Task: estimate the DFT (PBE) result for Sc3AlO (space group Pm-3m).
Answer: average volume per atom 16.9 A^3/atom

Experimentally, HC(NH2)2SnI3 (Amm2) has a volume of 21.13 Å³/atom (340 K, diffraction).
Q: What does DFT (r2SCAN) give for alpha-HC(NH2)2SnI3 (space group Amm2)?
A: The average volume per atom is 21.4 A^3/atom.

Task: estimate the DFT (PBE) result for Cs3Fe2Ti2O8 (space group P-4).
Answer: average volume per atom 20.6 A^3/atom

Measurements on CoF3 (R-3c) find a volume of 12.09 Å³/atom (diffraction).
Q: What does DFT (r2SCAN) give for CoF3 (space group C2/c)?
A: The average volume per atom is 12.0 A^3/atom.